Simulation summary

At the GGA-PBEsol level, Sc3InAlN5 [I4mm, tetragonal] shows a volume per atom of 11.0 Å^3/atom. According to GGA-PBE, GaSe [P63/mmc, hexagonal] has a volume per atom of 21.4 Å^3/atom. In the lab, GaSe (P-6m2) shows a volume of 24.14 Å³/atom (diffraction). According to SevenNet-l3i5 (machine-learned potential), Ni2GeSi [P21/m] has a volume per atom of 12.9 Å^3/atom. At the vdW-DF level, In2Al2GaAs5 [C2, monoclinic] shows a volume per atom of 27.3 Å^3/atom. According to r²SCAN, CsYHgSe3 [Cmcm, orthorhombic] has a volume per atom of 32.0 Å^3/atom. As measured, CsYHgSe3 (Cmcm) has a volume of 30.65 Å³/atom (153 K, diffraction). According to GGA-PBE, ZrWN2O2 [Pc] has a volume per atom of 11.3 Å^3/atom. According to SevenNet-0 (machine-learned potential), NiAgIn4 [I422, tetragonal] has a volume per atom of 21.2 Å^3/atom. According to PBE+D3(BJ), TiVS4 [P2/m, monoclinic] has a volume per atom of 16.9 Å^3/atom. According to PET-MAD-S 1.6 (machine-learned potential), beta1-Cu3Al [Fm-3m] has a volume per atom of 12.0 Å^3/atom. According to PET-OMat-S (machine-learned potential), VW2CN2 [Amm2, orthorhombic] has a volume per atom of 9.9 Å^3/atom. According to GGA-PBE, MnTiP2 [P-3m1, trigonal] has a volume per atom of 14.4 Å^3/atom. According to MACE-MPA-0 (machine-learned potential), GaAs [Cmc21] has a volume per atom of 23.7 Å^3/atom. Experiment gives GaAs (F-43m) a volume of 22.59 Å³/atom (diffraction). According to r²SCAN, In2AlP2Sb [I4mm, tetragonal] has a volume per atom of 23.2 Å^3/atom. At the rVV10 level, Mo2Te3S [Cm] shows a volume per atom of 24.7 Å^3/atom. At the MACE-MPA-0 (machine-learned potential) level, TaGa2Ag [Fmmm, orthorhombic] shows a volume per atom of 16.9 Å^3/atom. At the MACE-MPA-0 (machine-learned potential) level, Li2TaSbO6 [R-3, rhombohedral] shows a volume per atom of 10.9 Å^3/atom. According to PET-OMAD-S+D3(BJ) (machine-learned potential), GaAlO3 [R-3, rhombohedral] has a volume per atom of 9.0 Å^3/atom. According to LDA, SnSi3 [C2/m] has a volume per atom of 22.4 Å^3/atom. At the PET-MAD-S 1.6 (machine-learned potential) level, AgGaSeS [I212121, orthorhombic] shows a volume per atom of 23.1 Å^3/atom. At the GGA-PBEsol level, trigonal K3NaSe2O8 shows a volume per atom of 15.9 Å^3/atom. Experiment gives it a volume of 16.29 Å³/atom (diffraction). According to GGA-PBEsol, PdNi3 [Pmmm, orthorhombic] has a volume per atom of 11.5 Å^3/atom. According to GGA-PBE, InGaAl2N4 [Pm, monoclinic] has a volume per atom of 12.2 Å^3/atom. According to r²SCAN, TaP [P-6m2, hexagonal] has a volume per atom of 15.8 Å^3/atom. According to PET-OMat-S (machine-learned potential), YCd2 [P6/mmm] has a volume per atom of 24.9 Å^3/atom. In the lab, YCd2 (P-3m1) shows a volume of 24.09 Å³/atom (diffraction). According to GGA-PBEsol, BiBa3N [P63/mmc] has a volume per atom of 33.1 Å^3/atom. According to SevenNet-l3i5 (machine-learned potential), CaMnO3 [Pnma, orthorhombic] (remark: not the ground state) has a volume per atom of 10.9 Å^3/atom. According to GGA-PBEsol, hexagonal NbSi2 has a volume per atom of 14.4 Å^3/atom. In experiments on it, the volume is 14.60 Å³/atom (diffraction). According to r²SCAN, ZrTi3GaAl3 [Pm] has a volume per atom of 16.7 Å^3/atom. According to GGA-PBE, Zn2SSe [R3m, rhombohedral] has a volume per atom of 21.8 Å^3/atom. At the PET-OMat-S (machine-learned potential) level, Sb4SeTe5 [C2/m, monoclinic] (remark: doubtful: it relaxed to a cell whose proportions differ from the given one's by over 8%) shows a volume per atom of 35.1 Å^3/atom. According to MACE-MPA-0 (machine-learned potential), Hg3Zn2Te5 [Imm2, orthorhombic] has a volume per atom of 34.0 Å^3/atom. At the GGA-PBEsol level, Mg2Zn3S5 [R3m, rhombohedral] shows a volume per atom of 20.5 Å^3/atom.